First-principles data

crystal  symmetry  system  method  remark  result  experimental value
SrPd$_5$ intermetallic  P6/mmm  -  r2SCAN+rVV10  doubtful: it includes the strain energy of another functional's geometry  E$_{form}$ -0.37 eV/atom  -
Cd$_3$F$_2$Br$_2$Cl$_2$  Fmmm  -  PBEsol+D3(BJ)  -  E$_{form}$ -1.32 eV/atom  -
scandium indium nitride Sc$_3$In$_2$N$_5$  Immm  -  DFT-PBE  -  hole effective mass m$_h$* harmonically averaged over directions 0.532 m0  -
face-centered cubic indium metal  -  (311) surface plane, 9.7 Å thin film  DFT (LDA)  -  calculated band gap E$_g$ 0.00 eV  bulk In (I4/mmm): band gap 0 eV (a metal, no gap)
Zr$_3$CN  R3c  neutral missing Zr atom, 30-atom cell, chemical potentials of the pure elements  PET-OMat-S (machine-learned potential)  -  E$_f$ 4.25 eV  -
tantalum tungsten nitride TaW$_2$N$_3$  P$\bar{6}$m2  -  DFT-PBE  -  DOS near E$_F$ (about ±0.4 eV) 0.457 states/eV per atom  -
sodium manganese oxide Na$_{14}$Mn$_2$O$_9$  P$\bar{3}$  neutral missing Na atom (site 1 of 3), cell size N$_{atoms}$ = 25  DFT-r2SCAN  -  net spin magnetization integrated over the cell 9 Bohr magnetons; maximum site-projected spin moment 4.355 Bohr magnetons  -
tungsten titanium nitride WTiN$_2$  P$\bar{3}$m1  (11$\bar{2}$0) surface plane, 8.6 Å thin film  SevenNet-0 (machine-learned potential)  -  γ$_{surf}$ 1.68 J/m²  -
scandium vanadium silicide ScVSi$_4$  F222  (110) surface plane, 6.2 Å thin film  DFT-r2SCAN  -  DOS near E$_F$ (about ±0.2 eV) 0.636 states/eV per atom  -
Zr3NbW2N6  Cm  -  optB88-vdW  -  E$_{form}$ -1.14 eV/atom  -
AlPN2  C2/m  sheet, 1 layer  rev-vdW-DF2  -  IP 6.16 eV  -
AlSb  F-43m  (110) surface, 6.5 Å film  DFT (LDA)  -  E$_{vac}$ − E$_F$ 5.15 eV  work function 4.86 eV ((110) face)
chalcopyrite AgGaSe2  I-42d  Mn substituting for Ag, 1 in 8  DFT-r2SCAN  doubtful: the moment doesn't fit the electron count, so bands are partly filled on this k-mesh  net spin magnetization integrated over the cell 4.815 Bohr magnetons; maximum site-projected spin moment 4.234 Bohr magnetons  -
CuPt-ordered Ga$_2$PAs  -  (11$\bar{2}$0) surface plane, 9.7 Å thin film  SevenNet-0+D3(BJ) (machine-learned potential)  -  γ$_{surf}$ 0.90 J/m²  -
rock-salt SnP  Fm-3m  Ni substituting for P, 1 in 16  DFT-PBEsol  -  DOS near E$_F$ (about ±0.4 eV) 0.339 states/eV per atom  -
GaAlO3  R32  Zn substituting for Al, 12.5% Zn  DFT-PBEsol  -  calculated largest spacing between adjacent energy levels near the Fermi level 3.613 eV; calculated HOMO-LUMO gap 0.000 eV  GaAlO3 (alloy, R-3c): band gap 6.45 eV (film, XPS energy-loss onset)
NiCoGeSi  Pmc2$_1$  (010) surface plane, 5.8 Å thin film  DFT (LDA)  -  E$_{vac}$ − E$_F$ 4.62 eV  -
rhombohedral BiAlO3  R3c  (11-20) surface, 5.4 Å film  DFT-PBE  -  γ$_{surf}$ 0.72 J/m²  -
CoAgAl2  P4/mmm  (110) surface, 4.0 Å film  PET-OMat-S (machine-learned potential)  -  γ$_{surf}$ 1.40 J/m²  -
3C-carborundum  -  substitutional In impurity at the Si site, 1/16 substitution  DFT-PBE  doubtful: it includes the strain energy of another functional's geometry  energy of substitution 4.16 eV  -
alpha-copper(I) gallium oxide  -  (11$\bar{2}$0) surface plane, 5.9 Å thin film  optB88-vdW  -  electron affinity χ 4.42 eV  -
GeSb$_2$Se$_4$  R3m  sheet, 2L  rev-vdW-DF2  -  calculated band gap E$_g$ 0.00 eV  -
titanium(III) bromide  -  substitutional Pb impurity at the Ti site in a sheet, 1/8 substitution  DFT-r2SCAN  -  net spin magnetization integrated over the cell 6 Bohr magnetons; maximum site-projected spin moment 0.808 Bohr magnetons  -
ZrTiS3Se  P3m1  Cl substituting for S (site 2 of 3), 1 in 12  DFT-r2SCAN  -  DOS near E$_F$ (about ±0.4 eV) 0.404 states/eV per atom  -